{"formula": "wurtzite CdTe", "sg": "P63mc", "xc": "HSE06+D3", "magnetic moment per atom [Bohr magnetons per atom]": 0.00}
{"formula": "GdTaO4", "sg": "P2/c", "xc": "r²SCAN", "magnetic moment per atom [Bohr magnetons per atom]": 0.00, "experiment": "GdTaO4 (C2/c): saturation moment per atom = 1.147 μB (powder, saturating magnetisation at 2 K and 9 T)"}
{"formula": "Mn3CuPo4", "sg": "Pccm", "xc": "r²SCAN", "remark": "the magnetic order is undecided", "magnetic moment per atom [Bohr magnetons per atom]": 0.09}
{"formula": "V3O5F", "sg": "Pmn2_1", "xc": "r²SCAN+U", "magnetic moment per atom [Bohr magnetons per atom]": 0.44}